{"compound": "monoclinic FeTi2Si2 (010)", "space_group": "C2/m", "system": "7.5 Å thin film", "method": "r2SCAN", "calculated band gap [eV]": 0.00}
{"compound": "orthorhombic TiMo3", "space_group": "Immm", "method": "BEEF-vdW", "calculated band gap [eV]": 0.00}
{"compound": "tetragonal FeCoZn", "space_group": "I4mm", "method": "HISS", "calculated band gap [eV]": 0.00}
{"compound": "tetragonal TiAu3Zn2 (110)", "space_group": "P4/mmm", "system": "6.5 Å thin film", "method": "PBEsol+DMFT", "calculated band gap [eV]": 0.00}
{"compound": "triclinic Ag4Tl4S6TeSe", "space_group": "P1", "method": "HSE06", "calculated band gap [eV]": 0.32}
{"compound": "PdAu3Al", "space_group": "C2/m", "system": "(110) surface, 11.4 Å film", "method": "HISS", "calculated band gap [eV]": 0.00}
{"compound": "orthorhombic ScCoH3 (100)", "space_group": "Cmcm", "system": "5.2 Å thin film", "method": "r2SCAN", "calculated band gap [eV]": 0.00}
{"compound": "rhombohedral silver arsenate (Ag3AsO4)", "space_group": "R3c", "method": "r2SCAN", "calculated band gap [eV]": 0.33, "experiment": "Ag3AsO4 (P-43n): optical gap 1.55 eV (from a Tauc plot for direct transitions, at an unstated temperature, by diffuse reflectance, on a powder)"}
{"compound": "chalcopyrite CuBSe2", "space_group": "I-42d", "system": "(110) surface, 5.6 Å film", "method": "HISS", "calculated band gap [eV]": 2.29}
{"compound": "orthorhombic InTiF5", "space_group": "Imm2", "method": "HSE06", "calculated band gap [eV]": 2.32}
{"compound": "SrAuAs", "space_group": "P-6m2", "system": "(11-20) surface, 6.7 Å film", "method": "r2SCAN", "calculated band gap [eV]": 0.00}
{"compound": "monoclinic Pd4AuSn", "space_group": "C2/m", "method": "HISS", "calculated band gap [eV]": 0.00}